DFT results

## trigonal Nb2Mg4O9 in P-3c1, no. 165
r2SCAN+rVV10 results
atomic volume: 10.7 Å3/atom
measured: volume 10.79 Å³/atom (diffraction)

## Nd6Mg22Zr in R3m, no spin
r²SCAN results
atomic volume: 25.9 Å3/atom

## Na3BO3 in R-3c
r²SCAN results
formation energy: -2.11 eV per atom

## monoclinic Ba4As2Te(20-3) surface in Cc, no. 9
r2SCAN+rVV10 results
surface energy γ: 0.70 J m⁻²

## orthorhombic ThGd2SiO4N2 in Cmc2_1, no. 36
HSE06 results
remark: the magnetic order is undecided
net magnetization: 0.00 μB/atom

## hexagonal AlSe(0001) surface in P6_3/mmc, no. 194
r2SCAN+rVV10 results
ionisation potential from a semi-local functional: 5.35 eV
electron affinity (semilocal DFT): 4.09 eV

## cubic WInO3 in Pm-3m, no. 221
r²SCAN results
atomic volume: 12.6 Å3/atom

## tetragonal Ni6YSi6 in P4/nbm, no. 125
r²SCAN results
formation energy: -0.39 eV per atom

## orthorhombic AuPS in Pnma, no. 62
r²SCAN results
elastic shear modulus: 16 GPa
Young's modulus E: 41 GPa

## hexagonal Ga2LiSbSe2 in P6_3mc, no. 186, temperature: 300, carriers: electrons, doping: 19
r2SCAN's bands with HSE06's correction to the gap (with spin-orbit coupling) results
calculated fundamental gap including spin–orbit effects: 1.84 eV

## CaAl12Si4O27 in P-3
r2SCAN+rVV10 results
compression modulus: 228 GPa

## orthorhombic Ba3O8 in Pmma, no. 51
r²SCAN results
largest site-resolved magnetic moment: 0.34 μ_B
saturation magnetic polarisation J_s: 0.00 T
min(E_non-FM) − E_FM: -1.3 meV per magnetic atom

## cubic AlSb(110) surface in Pm-3n, no. 223
r2SCAN+rVV10 results
surface energy γ: 0.45 J m⁻²

## Ge5O(AsO4)6 in R-3
r2SCAN+rVV10, averaged at 300 K results
average hole effective mass: 4.73 m_0

## rhombohedral SmTlS2 in R-3m, no. 166
r2SCAN+rVV10, without spin-orbit coupling, at 300 K results
electron effective mass for density of states calculations: 3.29 m_0
hole density-of-states effective mass: 0.38 m_0

## orthorhombic Zn2PH2F3 in Pmmn, no. 59
HSE06 results
formation energy: -1.45 eV per atom

## weberite-type La3TaO7 in Cmcm
r2SCAN+rVV10 results
formation energy: -3.69 eV per atom

## monoclinic TaAlSrO5 in C2/c, no. 15
HSE06 results
high-frequency dielectric constant: 3.46
lowest Γ-point optical vibrational wavenumber: 64 cm^-1
highest zone-centre vibrational frequency including the LO shift: 948 cm^-1

## tetragonal BiLi3O4(001) surface in P4_2/mnm, no. 136
r2SCAN+rVV10 results
surface energy γ: 0.95 J m⁻²

## LuPSe in Pnma
r²SCAN results
formation energy: -1.52 eV per atom

## monoclinic AuRbCl4 in C2/c, no. 15
HSE06 results
calculated band-gap energy: 3.18 eV
measured: optical gap 2.37 eV (layered ABX4 type, monoclinic, powder absorption spectroscopy)

## triclinic Mg16Ca7GeF48 in P1, no. 1
r2SCAN0 results
volumetric mass density: 2.96 g/cm3

## monoclinic Ca2Rb3SbO6 in C2/m, no. 12
the study of doping limits (r2SCAN, against HSE06's band edges) results
p-type doping limit above the VBM: 0.65 eV
upper limit of the Fermi level under n-type doping, measured down from the CBM: 1.35 eV

## trigonal PbGaTlHf4N2(0001) surface in P3m1, no. 156
r²SCAN results
non-dissociative H2 adsorption energy with the r2SCAN functional: -0.33 eV

## cubic Al2Pt2Y3Dy5 in F-43m, no. 216
r²SCAN results
compression modulus: 68 GPa

## orthorhombic Sb2O5 in Pnma, no. 62
r²SCAN results
compression modulus: 151 GPa

## hexagonal Al8Re3Sc in P6/mmm, no. 191
r²SCAN results
formation energy: -0.17 eV per atom

## monoclinic Mo8RuS15 in Cm, no. 8
HSE06 results
calculated band-gap energy: 1.11 eV

## cubic AlCoAcLaO6 in F-43m, no. 216
HSE06 results
HSE06 bulk modulus: 213 GPa
modulus of rigidity from HSE06: 139 GPa
HSE06 Young's modulus: 343 GPa

## monoclinic PtPd3As8 in P2_1, no. 4, interstitial H
r2SCAN+rVV10 results
binding energy (BE) of one additional H atom: -0.93 eV
excess volume of the cell with one added H atom over the pristine cell: 7.3 Å^3
change in total magnetic moment of the cell on adding one H atom: 0.00 μ_B

## cubic InPt4Sm in F-43m, no. 216
r²SCAN results
remark: 4f levels left out
calculated band-gap energy: 0.00 eV

## KV2O5 in C2/m
r²SCAN results
largest site-resolved magnetic moment: 0.37 μ_B
saturation magnetic polarisation J_s: 0.00 T
min(E_non-FM) − E_FM: -3.3 meV per magnetic atom